Simulation summary

## Cu₄TaMg in F4̄3m
PBEsol results
remark: without LO-TO splitting
maximum zone-center phonon frequency (no LO-TO splitting): 351 cm^-1

## SrPbSO6 in P312
HSE06 results
remark: without LO-TO splitting
maximum zone-center phonon frequency (no LO-TO splitting): 749 cm^-1

## Cd₃HgS₂Se₂ in R3m
PET-OMAD-S (machine-learned potential) results
remark: without LO-TO splitting
maximum zone-center phonon frequency (no LO-TO splitting): 280 cm^-1

## TaSi in Pnma, -1% uniaxial strain along [001]
SevenNet-0 (machine-learned potential) results
remark: without LO-TO splitting
maximum zone-center phonon frequency (no LO-TO splitting): 388 cm^-1

## Cs2AgAuTe2 in P-6m2, -1% uniaxial strain along [0001]
r2SCAN results
remark: without LO-TO splitting
maximum zone-center phonon frequency (no LO-TO splitting): 134 cm^-1

## Al₃GaN₃As in P3m1
HSE06 results
remark: without LO-TO splitting
maximum zone-center phonon frequency (no LO-TO splitting): 735 cm^-1

## RbIrSe2 in R-3m
r2SCAN results
remark: without LO-TO splitting
maximum zone-center phonon frequency (no LO-TO splitting): 214 cm^-1

## GaRu₂Cr in Fm3̄m
LDA results
remark: without LO-TO splitting
maximum zone-center phonon frequency (no LO-TO splitting): 247 cm^-1

## SnLaMg in I4/mmm
SevenNet-0 (machine-learned potential) results
remark: without LO-TO splitting
maximum zone-center phonon frequency (no LO-TO splitting): 164 cm^-1

## Hg2Mg2Se3Te in P-4m2, +1.6% biaxial strain in the (100) plane
LDA results
remark: doubtful: differences from other cells or methods may come from unequal k-meshes, smearings or other settings; without LO-TO splitting
maximum zone-center phonon frequency (no LO-TO splitting): 290 cm^-1

## HgW₈ in I4/mmm, uniaxial strain ε = +3.6% along [001]
PBEsol results
remark: without LO-TO splitting
maximum zone-center phonon frequency (no LO-TO splitting): 210 cm^-1

## Al₂CuZr in P4/mmm
optB88-vdW results
remark: without LO-TO splitting
maximum zone-center phonon frequency (no LO-TO splitting): 324 cm^-1

## δ-SnAu in P6₃/mmc, [0001] axis strained by +1%, remaining dimensions unchanged
HSE12 results
remark: without LO-TO splitting
maximum zone-center phonon frequency (no LO-TO splitting): 147 cm^-1

## NaCa2PO in P4/mmm
SOGGA results
remark: without LO-TO splitting
maximum zone-center phonon frequency (no LO-TO splitting): 496 cm^-1

## Pt₈B₃C in P422, with the lattice vectors of Fe₈B₃C
r2SCAN results
remark: without LO-TO splitting
maximum zone-center phonon frequency (no LO-TO splitting): 709 cm^-1

## SiCl4 in I-42m
LDA results
remark: without LO-TO splitting
maximum zone-center phonon frequency (no LO-TO splitting): 589 cm^-1

## GeBi₂Te₄ in R3̄m
rVV10 results
remark: without LO-TO splitting
maximum zone-center phonon frequency (no LO-TO splitting): 140 cm^-1
lab value: highest zone-centre phonon 159.8 cm⁻¹ (single crystal, 4 K, Raman scattering)

## CdZn2SeTe2 in P2
PBEsol results
remark: without LO-TO splitting
maximum zone-center phonon frequency (no LO-TO splitting): 203 cm^-1

## Ga₅P₂As₃ in I4̄m2, with the lattice vectors of In₅P₂As₃
GFN1-xTB (tight binding) results
remark: without LO-TO splitting
maximum zone-center phonon frequency (no LO-TO splitting): 259 cm^-1

## SnCoSi in P2₁/m
PBEsol results
remark: without LO-TO splitting
maximum zone-center phonon frequency (no LO-TO splitting): 420 cm^-1

## CaO₂ (calcium peroxide) in Pna2₁, -3% biaxial strain in (001), no Poisson relaxation
r2SCAN+D3(BJ)-ATM results
remark: without LO-TO splitting
maximum zone-center phonon frequency (no LO-TO splitting): 919 cm^-1

## Pt₂FeMg in P4/mmm, (001) biaxial strain, ε = +1%
SevenNet-l3i5 (machine-learned potential) results
remark: doubtful: it relaxed to a cell whose proportions differ from the given one's by over 8%; without LO-TO splitting
maximum zone-center phonon frequency (no LO-TO splitting): 337 cm^-1

## Ga₂Mg₂S₂Se₃ in P3̄m1
r2SCAN+D3(BJ) results
remark: without LO-TO splitting
maximum zone-center phonon frequency (no LO-TO splitting): 457 cm^-1

## Ga4AsSb3 in Pmm2
r2SCAN results
remark: without LO-TO splitting
maximum zone-center phonon frequency (no LO-TO splitting): 245 cm^-1

## moganite (silicon dioxide)
PBEsol results
remark: without LO-TO splitting
maximum zone-center phonon frequency (no LO-TO splitting): 1170 cm^-1
lab value: SiO2 (P42/mnm): highest zone-centre phonon 966.2 cm⁻¹ (Raman)

## AlGa₂InAs₄ in P4̄2m
LDA results
remark: without LO-TO splitting
maximum zone-center phonon frequency (no LO-TO splitting): 356 cm^-1

## A15 iron, (001) biaxial strain, ε = +1.2%
PBEsol results
remark: without LO-TO splitting
maximum zone-center phonon frequency (no LO-TO splitting): 369 cm^-1

## Na₂Ca₂SbBi in P4mm
HISS+SOC results
remark: without LO-TO splitting
maximum zone-center phonon frequency (no LO-TO splitting): 210 cm^-1

## IrTi in Cmmm
MACE-MPA-0 (machine-learned potential) results
remark: without LO-TO splitting
maximum zone-center phonon frequency (no LO-TO splitting): 281 cm^-1

## RuAl₂ in P4/mmm
PBEsol results
remark: without LO-TO splitting
maximum zone-center phonon frequency (no LO-TO splitting): 438 cm^-1

## Heusler AlTiNi₂
PBEsol results
remark: without LO-TO splitting
maximum zone-center phonon frequency (no LO-TO splitting): 328 cm^-1

## Sc₂N in P3̄m1
HSE06 results
remark: without LO-TO splitting
maximum zone-center phonon frequency (no LO-TO splitting): 452 cm^-1